Crystal & Space group & Functional & Remark & Result & experimental value \\
\hline
monoclinic GaSbTe3 & P21/m, #11 & hybrid DFT (HSE06) & - & calculated minimum direct band gap 0.72 eV; calculated Eg (with SOC) 0.46 eV; calculated smallest same-k valence-to-conduction gap with SOC 0.61 eV & - \\
triclinic K2Mg[B6O7(OH)6]2·4H2O & P-1, #2 & hybrid DFT (HSE06) & - & calculated minimum direct band gap 7.47 eV; calculated Eg (with SOC) 7.47 eV & - \\
tetragonal Be2GeN4Si & I-4, #82 & hybrid DFT (HSE06) & - & calculated minimum direct band gap 4.83 eV; calculated Eg (with SOC) 4.70 eV & - \\
monoclinic Ba2N2Te & C2/c, #15 & hybrid DFT (HSE06) & - & calculated minimum direct band gap 1.40 eV; calculated Eg (with SOC) 1.32 eV & - \\
Li2Mn3SbO8 & C2/m & hybrid DFT (HSE06) & - & calculated minimum direct band gap 2.36 eV; calculated Eg (with SOC) 2.09 eV & - \\
orthorhombic Al4CO4 & Cmc21, #36 & GW (G₀W₀@r2SCAN) & - & calculated minimum direct band gap 6.39 eV; renormalisation factor Z at the valence-band maximum 0.80; quasi-particle pole strength at the conduction band bottom 0.85 & - \\
monoclinic Ag2O3S & P21/c, #14 & hybrid DFT (HSE06) & - & calculated minimum direct band gap 3.54 eV; calculated Eg (with SOC) 3.49 eV & optical gap = 3.31 eV (powder, UV-vis diffuse reflectance) \\
triclinic C12H21ClO3Sn2 & P-1, #2 & hybrid DFT (HSE06) & - & calculated minimum direct band gap 5.38 eV; calculated Eg (with SOC) 5.35 eV; calculated smallest same-k valence-to-conduction gap with SOC 5.39 eV & - \\
orthorhombic ClNTl & Immm, #71 & hybrid DFT (HSE06) & - & calculated minimum direct band gap 4.31 eV; calculated Eg (with SOC) 4.02 eV; calculated smallest same-k valence-to-conduction gap with SOC 4.16 eV & - \\
monoclinic C12H16N2O4S & C2, #5 & hybrid DFT (HSE06) & - & calculated minimum direct band gap 5.03 eV; calculated Eg (with SOC) 5.03 eV & - \\
orthorhombic La2O4Pd & Cmce, #64 & hybrid DFT (HSE06) & - & calculated minimum direct band gap 1.42 eV; calculated Eg (with SOC) 1.34 eV & - \\
hexagonal Se2Zr & P63mc, #186 & hybrid DFT (HSE06) & - & calculated minimum direct band gap 1.83 eV; calculated Eg (with SOC) 0.92 eV; calculated smallest same-k valence-to-conduction gap with SOC 1.63 eV & Se2Zr (P-3m1): smallest direct gap = 1.61 eV; Se2Zr (phase not stated): band gap = 1.2 eV (single crystal, 298 K, indirect, E perpendicular to c, optical transmission) \\
rhombohedral Ag6F12La & R-3, #148 & hybrid DFT (HSE06) & - & calculated minimum direct band gap 0.40 eV & - \\
monoclinic BrLiO3 & P21, #4 & hybrid DFT (HSE06) & - & calculated minimum direct band gap 6.60 eV; calculated Eg (with SOC) 6.41 eV & - \\
orthorhombic N4Pr2W & Fddd, #70 & DFT (r2SCAN) & 4f levels left out & calculated minimum direct band gap 1.69 eV; calculated Eg (with SOC) 1.55 eV; calculated smallest same-k valence-to-conduction gap with SOC 1.66 eV & - \\
C17H12O4 & P-1 & hybrid DFT (HSE06) & - & calculated minimum direct band gap 3.54 eV; calculated Eg (with SOC) 3.47 eV & - \\
monoclinic ClEuO4S & P21/c, #14 & hybrid DFT (HSE06) & - & calculated minimum direct band gap 1.36 eV & - \\
monoclinic La3O8Se2Ti3 & P21/m, #11 & hybrid DFT (HSE06) & - & calculated minimum direct band gap 1.76 eV & - \\
triclinic B3KO6Zn & P-1, #2 & hybrid DFT (HSE06) & - & calculated minimum direct band gap 6.57 eV; calculated Eg (with SOC) 6.41 eV & - \\
monoclinic F4Fe & P21/c, #14 & hybrid DFT (HSE06) & - & calculated minimum direct band gap 3.35 eV & - \\
orthorhombic Ag3CrF8 & C222, #21 & hybrid DFT (HSE06) & - & calculated minimum direct band gap 0.93 eV & - \\
hexagonal C15H15Hf & P63/m, #176 & hybrid DFT (HSE06) & - & calculated minimum direct band gap 3.15 eV; calculated Eg (with SOC) 2.00 eV & - \\
monoclinic FeRbTe2 & C2/c, #15 & hybrid DFT (HSE06) & - & calculated minimum direct band gap 1.54 eV; calculated Eg (with SOC) 1.26 eV & - \\
monoclinic BeF4NaTl & P21/m, #11 & hybrid DFT (HSE06) & - & calculated minimum direct band gap 6.07 eV; calculated Eg (with SOC) 5.66 eV; calculated smallest same-k valence-to-conduction gap with SOC 5.81 eV & - \\
tetragonal ordered CuI0.5Cl0.5 & I-42d, #122 & hybrid DFT (HSE06) & - & calculated minimum direct band gap 2.54 eV; calculated Eg (with SOC) 2.44 eV; calculated smallest same-k valence-to-conduction gap with SOC 2.44 eV & - \\
monoclinic CaMo2O10P2 & C2/c, #15 & r2SCAN+U & - & calculated minimum direct band gap 1.46 eV & - \\
trigonal IrO6SnSr & P-31c, #163 & hybrid DFT (HSE06) & - & calculated minimum direct band gap 2.02 eV & - \\
rhombohedral B2CrO6Zn & R-3, #148 & hybrid DFT (HSE06) & - & calculated minimum direct band gap 2.21 eV & - \\
monoclinic Bi2FeGaO6 & Cm, #8 & hybrid DFT (HSE06) & - & calculated minimum direct band gap 3.13 eV; calculated Eg (with SOC) 2.86 eV & - \\
hexagonal Ge3O9RbTa & P-6c2, #188 & hybrid DFT (HSE06) & - & calculated minimum direct band gap 5.65 eV; calculated Eg (with SOC) 5.53 eV; calculated smallest same-k valence-to-conduction gap with SOC 5.64 eV & - \\
cubic AuGaTi & F-43m, #216 & hybrid DFT (HSE06) & - & calculated minimum direct band gap 1.37 eV; calculated Eg (with SOC) 0.90 eV; calculated smallest same-k valence-to-conduction gap with SOC 1.21 eV & - \\
monoclinic H6O6Te & - & r2SCAN+rVV10 & - & calculated minimum direct band gap 4.19 eV; calculated Eg (with SOC) 4.19 eV & - \\